Computed values

crystal & space group & system & method & remark & highest optical phonon frequency at Γ [1/cm] & experiment \\
\hline
La2NP & R-3m & +0.5% biaxial strain in the (0001) plane & PBE & without LO-TO splitting & 343 & - \\
α-GeTe & R3m & -0.8% biaxial strain in the (11-20) plane & CHGNet 0.3.0 (machine-learned potential) & without LO-TO splitting & 73 & unstrained GeTe (rhombohedral, R3m): highest zone-centre phonon = 122 cm⁻¹ (A1 mode, Raman) \\
Cu2O & Pn-3m & -1.2% biaxial strain in the (001) plane & PBEsol & without LO-TO splitting & 672 & unstrained Cu2O (Pn-3m): highest zone-centre phonon = 79 meV (Γ4- (Γ15-) mode) \\
α-PbO & P4/nmm & -0.5% biaxial strain in the (001) plane & PBE+D3(BJ) & without LO-TO splitting & 404 & - \\
hexagonal ZrN & P6$_{3}$/mmc & -3% biaxial strain in the (0001) plane & r²SCAN & without LO-TO splitting & 624 & - \\
orthorhombic HfSnO$_{4}$ & Cmmm & - & PBE & without LO-TO splitting & 724 & - \\
tetragonal Pt$_{2}$Si & - & +3.6% biaxial strain in the (110) plane, other dimensions held & MACE-MPA-0 (machine-learned potential) & doubtful; without LO-TO splitting & 261 & - \\
monoclinic LaTaO$_{4}$ & P2/c & +1% uniaxial strain along [001], other dimensions held & PET-OMat-S (machine-learned potential) & without LO-TO splitting & 762 & unstrained LaTaO4 (P21/c): highest zone-centre phonon = 832 cm⁻¹ (polycrystal, 97.5% dense, infrared reflectivity fit) \\
TiO2 & P42/mnm & on the lattice of VO2 & LDA & without LO-TO splitting & 905 & unstrained TiO2 (rutile, P42/mnm): highest zone-centre phonon = 826 cm⁻¹ (Raman-active B2g mode) \\
Li3SrGaTe4 & P-43m & - & PW91 & without LO-TO splitting & 358 & - \\
orthorhombic PtRh$_{2}$Al$_{3}$ & Cmmm & - & PET-OMAD-S (machine-learned potential) & without LO-TO splitting & 333 & - \\
cubic TiGe & F$\bar{4}$3m & - & PBEsol & without LO-TO splitting & 254 & - \\